Computed values

Task: estimate the PBEsol result for ZrMoC2 (P-6m2) (remark: without LO-TO splitting).
Answer: top optical phonon 721 cm-1

Task: estimate the PBE result for LiF (Fm-3m) (at 15 GPa) (remark: without LO-TO splitting).
Answer: top optical phonon 406 cm-1
In the lab, LiF (Fm-3m) at ambient pressure shows a highest zone-centre phonon of 305.2 cm⁻¹.

Task: estimate the r²SCAN result for Mo2Ta (I4/mmm) (remark: without LO-TO splitting).
Answer: top optical phonon 280 cm-1

Task: estimate the PBEsol result for zinc-blende BeSe (F-43m) (at 3 GPa) (remark: without LO-TO splitting).
Answer: top optical phonon 536 cm-1
Experiment gives BeSe (F-43m) a highest zone-centre phonon of 501 cm⁻¹ (film, Raman scattering).

Task: estimate the PBEsol result for Ir3Ti (I4/mmm) (remark: without LO-TO splitting).
Answer: top optical phonon 243 cm-1

Task: estimate the PBEsol result for Li2O (Fm-3m) (-1% equibiaxial strain in (001)) (remark: without LO-TO splitting).
Answer: top optical phonon 554 cm-1
In experiments on unstrained Li2O (antifluorite, Fm-3m), the highest zone-centre phonon is 520 cm⁻¹ (powder, Raman spectroscopy).

Task: estimate the PBE result for alpha-Ga (pressure: 20 GPa) (remark: without LO-TO splitting).
Answer: top optical phonon 319 cm-1
As measured, Ga (Cmce) at ambient pressure has a highest zone-centre phonon of 246 cm⁻¹ (Raman scattering).

Task: estimate the PBEsol result for AlGa2P3 (I-4m2) (remark: without LO-TO splitting).
Answer: top optical phonon 445 cm-1

Q: What does PBEsol give for CsCl-type GaRh (remark: without LO-TO splitting)?
A: The top optical phonon is 194 cm-1.

Q: What does PBEsol give for perovskite F3KZn (remark: without LO-TO splitting)?
A: The top optical phonon is 422 cm-1.
When it is measured, the highest zone-centre phonon is 440 cm⁻¹ (cubic perovskite, highest of three infrared-active f1u modes, infrared absorption).

Task: estimate the PBEsol result for BN (F-43m) (+3% equibiaxial strain in (110)) (remark: without LO-TO splitting).
Answer: top optical phonon 1033 cm-1
Experiment gives unstrained BN (zinc blende (cubic), F-43m) a highest zone-centre phonon of 1056 cm⁻¹ (Raman scattering).

Q: What does PBEsol give for ordered Mg0.5Cd0.5Se (P-4m2) (remark: without LO-TO splitting)?
A: The top optical phonon is 280 cm-1.

Task: estimate the PBEsol result for ordered Ge0.75Sn0.25 (P-4m2) (remark: without LO-TO splitting).
Answer: top optical phonon 254 cm-1

Q: What does PBEsol give for ordered Sc0.25Al0.5Ga0.25N (R-3m) (remark: without LO-TO splitting)?
A: The top optical phonon is 757 cm-1.

Task: estimate the PBEsol result for osbornite (NTi) (+2.4% [111] uniaxial strain) (remark: without LO-TO splitting).
Answer: top optical phonon 525 cm-1

Q: What does PET-OMAD-S (machine-learned potential) give for Hg2Pt (P4/mmm) (remark: without LO-TO splitting)?
A: The top optical phonon is 165 cm-1.

Q: What does PBE give for ordered Mg0.5Zn0.5O (P-6m2) (+2% [1-100] uniaxial strain) (remark: without LO-TO splitting)?
A: The top optical phonon is 476 cm-1.

Q: What does PET-OMAD-S (machine-learned potential) give for Al3Ru2 (I4/mmm) (remark: without LO-TO splitting)?
A: The top optical phonon is 391 cm-1.

Task: estimate the PBEsol result for Ag2As2Ba (I4/mmm) (remark: without LO-TO splitting).
Answer: top optical phonon 176 cm-1

Task: estimate the PET-OMAD-S (machine-learned potential) result for ReW (Pm-3m) (remark: without LO-TO splitting).
Answer: top optical phonon 93 cm-1

Task: estimate the PET-MAD-S 1.6 (machine-learned potential) result for AsBrSr2 (R-3m) (remark: without LO-TO splitting).
Answer: top optical phonon 162 cm-1

Task: estimate the r²SCAN result for Cu2PtRh (I4/mmm) (remark: without LO-TO splitting).
Answer: top optical phonon 251 cm-1

Task: estimate the PBEsol result for rock-salt MgS (Fm-3m) (at 15 GPa) (remark: without LO-TO splitting).
Answer: top optical phonon 343 cm-1
Measurements on MgS (Fm-3m) at ambient pressure find a highest zone-centre phonon of 240 cm⁻¹ (infrared spectroscopy).

Task: estimate the PBEsol result for VZrTiN3 (I4mm) (remark: without LO-TO splitting).
Answer: top optical phonon 663 cm-1